With DFT-r2SCAN, we obtain for chalcopyrite CuAlS2 (space group I-42d) an electronic permittivity by r2SCAN of 6.00.

With DFT-r2SCAN, we obtain for SnGeSeS (space group P21/m, No. 11) an electronic permittivity by r2SCAN of 12.81.

With DFT-r2SCAN, we obtain for Lu2Si2O7 (space group C2/m, No. 12) an electronic permittivity by r2SCAN of 3.10.

Calculations on zircon-type ScVO4 (space group I41/amd) with DFT-r2SCAN yield an electronic permittivity by r2SCAN of 4.66.

Calculations on TiO2 (space group I-42d, No. 122) with DFT-r2SCAN yield an electronic permittivity by r2SCAN of 4.03. Experimentally, TiO2 (rutile, P42/mnm) has an electronic permittivity of 7.37 (weighted mean over directions).

Calculations on rhombohedral NaN3 with DFT-r2SCAN yield an electronic permittivity by r2SCAN of 2.27. Experiment gives it an electronic permittivity of 2.2.

Calculations on BaZr(BO3)2 (space group R-3c) with DFT-r2SCAN yield an electronic permittivity by r2SCAN of 3.28.

With DFT-r2SCAN, we obtain for rhombohedral Sb2Se3 an electronic permittivity by r2SCAN of 22.94. Measurements on Sb2Se3 (Pnma) find an electronic permittivity of 13.7 (in the basal plane).

Calculations on pyrite-type GeO2 with DFT-r2SCAN yield an electronic permittivity by r2SCAN of 4.87. When GeO2 (P42/mnm) is measured, the electronic permittivity is 4.4 (along c).

Calculations on In8As7P (space group F-43m, No. 216) with DFT-r2SCAN yield an electronic permittivity by r2SCAN of 12.81.

Calculations on Ag6O7Se2 (space group R-3m, No. 166) with DFT-r2SCAN yield an electronic permittivity by r2SCAN of 4.58.

Calculations on CuBi2Rb3S5 (space group P2/c, No. 13) with DFT-r2SCAN yield an electronic permittivity by r2SCAN of 5.68.